Calculated properties

rVV10 gives MnNiAl₂ (space group P4/mmm, No. 123) a magnetic moment of 0.52 μ_B/atom. In the lab, Ni0.5Mn0.5Al (alloy, Pm-3m) shows a saturation moment per atom of 0.385 μB (4 K, vibrating sample magnetometry).
DFT (PBEsol) gives Sc₅MnCu₄ (space group P4/mmm, No. 123) a magnetic moment of 0.13 μ_B/atom.
BEEF-vdW predicts that BaAu₂VSe₄ (space group I222, No. 23) has a magnetic moment of 0.12 μ_B/atom.
PBEsol+SOC gives Ti₂CrGa₂ (space group P4/mbm, No. 127) a magnetic moment of 0.28 μ_B/atom.
SCAN+rVV10 gives the tetragonal Rh₂CoSb (100) surface (slab thickness = 7.9 Å) a magnetic moment of 0.60 μ_B/atom.
HSEsol gives the FeCoPt (110) surface (space group I4mm, No. 107) (slab thickness = 5.7 Å) (remark: doubtful: the cells may be in different spin or electronic states, so their differences needn't come from the stated change) a magnetic moment of 1.90 μ_B/atom.
DFT-LDA gives the Co₄Pd₃ (100) surface (space group Immm, No. 71) (slab thickness = 6.5 Å) a magnetic moment of 1.15 μ_B/atom.
PBEsol+U gives HoNiBi (space group F-43m) a magnetic moment of 1.18 μ_B/atom.